Calculated properties

Q: What does PET-OMat-S (machine-learned potential) give for orthorhombic Fe2Pt2Ni3 [Cmmm, #65] (+1% uniaxial strain along [100])?
A: The energy relative to the unstrained structure is 0.816 meV/atom and the applied uniaxial stress (σ > 0 for tension) is 2.175 GPa.

Q: What does BEEF-vdW give for trigonal Mg2In2Se3Te2 [P-3m1, #164]?
A: The CBM effective mass is 0.13 mₑ.

Task: estimate the MACE-MPA-0 (machine-learned potential) result for tetragonal Nb5Mn4Cu [P4/mmm, #123].
Answer: enthalpy of formation -0.1 eV per atom

Q: What does PBEsol give for cubic Ta2MoOs [Fm-3m, #225] (+3% biaxial strain in the (111) plane)?
A: The calculated VBM–CBM gap is 0.0 eV.

Q: What does PBEsol+D3(BJ) give for trigonal In4Bi [P-3m1, #164] (+3.6% shear strain between [0001] and [11-20])?
A: The calculated VBM–CBM gap is 0.0 eV.

Task: estimate the PBEsol result for rhombohedral Ca2BiSbO6 [R-3, #148].
Answer: cell volume per atom 14 Å3/atom

Q: What does HSE06@PBE give for Ga4Al2P3As3 [Pm] (+3.6% uniaxial strain along [100])?
A: The calculated smallest direct gap is 1.790 eV.

Task: estimate the PBEsol result for trigonal Al3LuSc2O9 [P3m1, #156].
Answer: CBM effective mass 0.80 mₑ

Task: estimate the LC-ωPBE result for trigonal Ga5Al3TeSe7 [P3m1, #156] (-1.5% biaxial strain in the (0001) plane).
Answer: calculated VBM–CBM gap 5.2 eV

Task: estimate the rVV10 result for trigonal InSbSe3 [P3m1, #156].
Answer: calculated VBM–CBM gap 0.3 eV
Experimentally, InSbSe3 (Pnma) has a band gap of 0.92 eV (optical measurement).

Task: estimate the r2SCAN+rVV10 result for Cu5AgSe [P4/mmm].
Answer: enthalpy of formation 0.1 eV per atom

Q: What does r²SCAN give for orthorhombic Sr4Co6WO16 [Fmm2, #42]?
A: The maximum local spin moment is 2.730 Bohr magnetons.